Simulation summary

Calculations on tetragonal La2Pd2O5(110) surface (P42/m) (9.4 Å thick film) with hybrid DFT (HSE06) yield a calculated lowest direct band-gap energy E_dir of 2.300 eV.
Calculations on rhombohedral KNCO(11-20) surface (R3m) (10.4 Å thick film) with DFT (r2SCAN) yield a calculated lowest direct band-gap energy E_dir of 4.881 eV.
With TM, we obtain for orthorhombic cesium bromodiiodide(001) surface (Pnma) (14.5 Å thick film) a calculated lowest direct band-gap energy E_dir of 2.342 eV.
With sX-LDA, we obtain for monoclinic aluminum telluride(010) surface (Cc) (19.0 Å thick film) a calculated lowest direct band-gap energy E_dir of 1.677 eV. Measurements on bulk Al2Te3 (hexagonal, P63mc) find a band gap of 2.2 eV.
Calculations on rhombohedral NaScS2(11-20) surface (R-3m) (5.6 Å thick film) with hybrid DFT (HSE06) yield a calculated lowest direct band-gap energy E_dir of 2.450 eV.
Calculations on the (001) surface of Pb2CdS3 (Immm) (12.1 Å film) with hybrid DFT (HSE06) yield a calculated lowest direct band-gap energy E_dir of 2.005 eV.
Calculations on monoclinic InAl3P2As2(010) surface (Cm) (4.0 Å thick film) with hybrid DFT (HSE06) yield a calculated lowest direct band-gap energy E_dir of 2.880 eV.
Calculations on rhombohedral ZrSHBr (R3m) with rVV10 yield a calculated lowest direct band-gap energy E_dir of 2.074 eV.
Calculations on trigonal Cd6S2Se3Te (P31m) with PBEsol+D3(BJ) yield a calculated lowest direct band-gap energy E_dir of 0.632 eV.
With DFT (PBEsol), we obtain for Mg5ZnO6 (P-4m2) a calculated lowest direct band-gap energy E_dir of 2.391 eV.
Calculations on tetragonal Ga2BAs3(100) surface (I-4m2) (9.4 Å thick film) with MS-PBEl (remark: doubtful: the gap is so narrow that the bands may be crossed or inverted) yield a calculated lowest direct band-gap energy E_dir of 0.678 eV.
Calculations on tetragonal Cs2GeCl4Br2(101) surface (I4/mmm) (11.9 Å thick film) with DFT (PBEsol) yield a calculated lowest direct band-gap energy E_dir of 1.670 eV.
With hybrid DFT (HSE06), we obtain for monoclinic Pb3Sn3SeTe5 (P2/m) a calculated lowest direct band-gap energy E_dir of 0.146 eV.
Calculations on tetragonal K2NaNbO4 (I-4) with HSE12s yield a calculated lowest direct band-gap energy E_dir of 5.699 eV.
With r2SCAN+SOC, we obtain for cubic BaSrAgBi(110) surface (F-43m) (11.5 Å thick film) a calculated lowest direct band-gap energy E_dir of 0.521 eV.
With PBEsol+D3(BJ), we obtain for the (11-20) surface of LiBeAs (P63mc) (3.8 Å film) a calculated lowest direct band-gap energy E_dir of 1.286 eV.
Calculations on orthorhombic Rb2NiS2(100) surface (Immm) (10.3 Å thick film) with HISS yield a calculated lowest direct band-gap energy E_dir of 1.248 eV.
With sX-LDA, we obtain for monoclinic ordered LiTe0.5S1.5(001) surface (P21/c) (3.8 Å thick film) a calculated lowest direct band-gap energy E_dir of 2.386 eV. In the lab, bulk LiTe0.5S1.5 (P21/c) shows an optical gap of 1.95 eV (at an unstated temperature, from the optical absorption spectrum).
Calculations on orthorhombic GaAl2As3(100) surface (Pmn21) (10.0 Å thick film) with DFT (PBEsol) yield a calculated lowest direct band-gap energy E_dir of 1.092 eV.
With hybrid DFT (HSE06), we obtain for the (11-20) surface of RbScGeBr6 (P312) (10.5 Å film) a calculated lowest direct band-gap energy E_dir of 3.791 eV.
Calculations on a sheet of PoSbBr (P3m1) (2 layers) with HISS+SOC yield a calculated lowest direct band-gap energy E_dir of 0.192 eV.
Calculations on orthorhombic Mg2Cd3S3Se2(100) surface (Imm2) (8.3 Å thick film) with SG4 yield a calculated lowest direct band-gap energy E_dir of 1.884 eV.
With HISS, we obtain for a 2D form of monoclinic In5GaTeSe5 (Cm) (2 layers thick) a calculated lowest direct band-gap energy E_dir of 2.062 eV.
Calculations on hexagonal zinc metatitanate with hybrid DFT (HSE06) yield a calculated lowest direct band-gap energy E_dir of 4.886 eV. Experimentally, it has a band gap of 3.1 eV.